Simulation summary

Experimentally, BiSeI (Pnma) has an electron affinity of 4.1 eV (film, UPS ionisation energy minus the measured optical gap). When a sheet of BiSeI (space group P21/m) (1 layer) is calculated with rVV10, the CBM depth below vacuum is 4.69 eV.
When CaTl₂Br₄ (100) (space group C2/m) (thickness t = 12.2 Å) is calculated with r2SCAN+SOC, the CBM depth below vacuum is 2.88 eV.
We ran r2SCAN on the (100) surface of K2CdGeSe4 (space group I-42m) (4.0 Å film) and found that its CBM depth below vacuum is 3.23 eV.
We ran PBEsol on orthorhombic TlO₄Cl (001) (space group Pnma) (thickness t = 7.5 Å) and found that its CBM depth below vacuum is 2.50 eV.